Calculated properties

SevenNet-0 (machine-learned potential) run on Er2CF2 (P-3m1) (remark: doubtful: it relaxed to a cell whose proportions differ from the given one's by over 8%) finished: stiffness matrix element C44 = 47.63 GPa, ν (Hill average) = 0.278, polycrystalline P-wave velocity = 4.192 km/s, S-wave velocity of the polycrystalline material = 2.323 km/s, Debye temperature from elastic constants = 307.3 K
PET-OMAD-S (machine-learned potential) run on AlInSe2 (R3m) finished: stiffness matrix element C44 = 22.13 GPa, ν (Hill average) = 0.283, polycrystalline P-wave velocity = 3.875 km/s, S-wave velocity of the polycrystalline material = 2.132 km/s, Debye temperature from elastic constants = 250.6 K
Stillinger-Weber (force field) run on CdHg3Zn4Se8 (P3m1) finished: stiffness matrix element C44 = 19.34 GPa, ν (Hill average) = 0.319, polycrystalline P-wave velocity = 3.732 km/s, S-wave velocity of the polycrystalline material = 1.925 km/s, Debye temperature from elastic constants = 218.7 K
GGA-PBEsol run on Zn2AgTi (Fm-3m) finished: stiffness matrix element C44 = 82.35 GPa, ν (Hill average) = 0.325, polycrystalline P-wave velocity = 4.841 km/s, S-wave velocity of the polycrystalline material = 2.465 km/s, Debye temperature from elastic constants = 334.5 K
PBEsol+SOC run on ordered Ga1.5Al1.5P2N (P3m1) finished: stiffness matrix element C44 = 46.30 GPa, ν (Hill average) = 0.283, Vickers hardness (empirical model) = 7.941 GPa, polycrystalline P-wave velocity = 6.909 km/s, S-wave velocity of the polycrystalline material = 3.803 km/s, Debye temperature from elastic constants = 492.5 K
r²SCAN run on Ni2CaGeSi (P4/nmm) finished: stiffness matrix element C44 = 59.44 GPa, ν (Hill average) = 0.316, polycrystalline P-wave velocity = 5.678 km/s, S-wave velocity of the polycrystalline material = 2.945 km/s, Debye temperature from elastic constants = 393.3 K
PET-OMat-S (machine-learned potential) run on Al3Ir3Si (R-3m) finished: stiffness matrix element C44 = 51.63 GPa, ν (Hill average) = 0.354, polycrystalline P-wave velocity = 4.965 km/s, S-wave velocity of the polycrystalline material = 2.358 km/s, Debye temperature from elastic constants = 320.1 K
MACE-MPA-0 (machine-learned potential) run on Ga2NiMn (P4/mmm) (remark: doubtful: it relaxed to a cell whose proportions differ from the given one's by over 8%) finished: stiffness matrix element C44 = 74.32 GPa, ν (Hill average) = 0.353, polycrystalline P-wave velocity = 4.631 km/s, S-wave velocity of the polycrystalline material = 2.206 km/s, Debye temperature from elastic constants = 313.0 K
SevenNet-l3i5 (machine-learned potential) run on Ni3Sn-type SnMn3, at 2 GPa finished: stiffness matrix element C44 = 62.64 GPa, ν (Hill average) = 0.294, polycrystalline P-wave velocity = 4.834 km/s, S-wave velocity of the polycrystalline material = 2.611 km/s, Debye temperature from elastic constants = 360.0 K [experiment: SnMn3 (hexagonal kagome, antiferromagnetic, P63/mmc) at ambient pressure: C44 = 52 GPa (single crystal, 300 K, resonant ultrasound spectroscopy)]
MACE-MPA-0 (machine-learned potential) run on Ga2In2Sc3N7 (R3m) finished: stiffness matrix element C44 = 74.41 GPa, ν (Hill average) = 0.294, polycrystalline P-wave velocity = 6.871 km/s, S-wave velocity of the polycrystalline material = 3.712 km/s, Debye temperature from elastic constants = 548.5 K
MACE-MPA-0 (machine-learned potential) run on SnBaLi2O4 (I-42m) finished: stiffness matrix element C44 = 24.69 GPa, ν (Hill average) = 0.308, polycrystalline P-wave velocity = 4.715 km/s, S-wave velocity of the polycrystalline material = 2.485 km/s, Debye temperature from elastic constants = 339.1 K
MACE-MPA-0 (machine-learned potential) run on Pt5Cr (P4/mmm) finished: stiffness matrix element C44 = 74.59 GPa, ν (Hill average) = 0.363, polycrystalline P-wave velocity = 4.168 km/s, S-wave velocity of the polycrystalline material = 1.933 km/s, Debye temperature from elastic constants = 262.0 K